DFT results

formula; symmetry; system; method; remark; result; experiment
Cu2O; Pn-3m; (111) surface, 9.7 Å film; PBE+U; -; calculated smallest direct gap 0.740 eV; bulk Cu2O (cuprite, cubic Pn-3m): optical gap 2.0 eV (single crystal, 300 K, Cu K-edge RIXS)
W2MoSi6; C222; Nb substituting for Mo, 1 in 4; DFT (r2SCAN); -; substitution energy -0.3 eV; -
ordered Mg₀.₂Zn₀.₈S; R3m; phosphorus-on-sulfur substitution (P(S)) (site 2 of 5), doped with 20% phosphorus; WC; -; "calculated widest gap near the Fermi level 0.973 eV; calculated gap between filled and empty levels 0.000 eV"; -
tantalum digermanide (TaGe₂); P6₂22; -; DFT (LDA); -; density of states within about 0.4 eV of the Fermi level 0.329 states/eV per atom; -
hexagonal tungstic oxide; P6/mmm; -; PBE+U; -; volume 15 Å³ per atom; volume 14.99 Å³/atom (diffraction)
CsSeO₄; I4₁/amd; -; DFT-PBEsol; -; volume 20 Å³ per atom; -
W2B; I4/mcm; Ti substituting for W, 1 in 16; DFT-PBEsol; -; "lattice constant a 5.540 Å; lattice constant c 4.745 Å; mean distance from the doped site to its 15 nearest neighbours 2.748 Å; change in volume per atom -0.210 %"; -
ZrGa₃ (100) surface; I4/mmm; 7.8 Å thick; DFT (LDA); -; calculated band gap 0.0 eV; -
Al2GeSiO7; Cm; (010) surface, 11.8 Å film; DFT-PBEsol; -; "mean distance to the nearest neighbour 1.716 Å; distance between the film's outermost nuclei 10.89 Å; shortest distance between two atoms 1.598 Å"; -
Au; Fm-3m; (110) surface, 5.7 Å film; DFT (LDA); -; work function 5.4 eV; work function 5.37 eV (fcc, (110) face)
VSnS4; C2/m; -; r²SCAN+D3(BJ); -; "density of states within about 0.2 eV of the Fermi level 0.306 states/eV per atom; spin polarisation near the Fermi level 87.36 %; largest spin moment on one atom 1.098 μB"; -
3C-silicon carbide (110) surface; -; 10.8 Å layer with hydrogen surface passivation; DFT-PBE; -; ionization potential 5.1 eV; -
IGZO (InGaZnO₄); R3m; -; DFT-PBEsol; -; "lattice constant a 3.315 Å; lattice constant c 25.75 Å"; -
In2NP; Pmc21; -; PET-OMat-S (machine-learned potential); -; volume 21 Å³ per atom; -
ordered Ge₀.₂Si₀.₈; Cm; neutral lithium interstitial defect (Liᵢ), 30-site supercell, μ_Si at the Si-rich limit; DFT (r2SCAN); doubtful: it includes the strain energy of another functional's geometry; defect formation energy 0.4 eV; -
Sn₂GeSSe₅; P1; neutral copper interstitial defect (Cuᵢ), 36-atom supercell, elemental reference states; DFT (LDA); -; defect formation energy -0.2 eV; -
alpha-bismuth (11-20) surface; -; 6.9 Å thick; DFT (LDA); doubtful: it includes the strain energy of another functional's geometry; surface energy 0.6 J/m²; Bi (phase not stated): mean surface energy 0.55 J/m² (523 K)
ordered Ge₀.₂₅Si₀.₇₅O₂; Cmmm; silver-on-silicon substitution (Ag(Si)) (site 2 of 2), substituted fraction x = 1/6; DFT-PBE; -; "lattice constant a 6.166 Å; lattice constant b 6.302 Å; lattice constant c 5.577 Å; mean distance from the doped site to its 6 nearest neighbours 2.014 Å; change in volume per atom 6.872 %"; -
hcp lutetium; -; -; DFT-PBE; -; "density of states within about 0.2 eV of the Fermi level 1.717 states/eV per atom; mean Fermi velocity 2.925 10⁵ m/s"; -
In₃Ga₄P₅As₂; Cm; -; DFT-PBE; -; "shear modulus (Hill average) 37.99 GPa; Young's modulus (Hill average) 95.03 GPa; Poisson's ratio (Hill average) 0.251; Vickers hardness (empirical estimate) 5.737 GPa"; -
Hf₂GeSiO₈; I-4; neutral oxygen-site vacancy (V(O)) (next to 1 Si), 24-atom supercell, elemental reference states; SCAN; doubtful: it includes the strain energy of another functional's geometry; defect formation energy 6.5 eV; -
HfW₂CrN₂ (110) surface; P4mm; 8.6 Å thick; DFT-PBEsol; doubtful; work function 3.8 eV; -
Al₄PAs₂Sb; R3m; -; DFT (r2SCAN); -; mean electron mass 0.33 electron masses; -
CrGaO₃; R3c; germanium-on-gallium substitution (Ge(Ga)), doped with 12.5% germanium; DFT-PBEsol; -; "calculated widest gap near the Fermi level 1.305 eV; calculated gap between filled and empty levels 0.000 eV"; -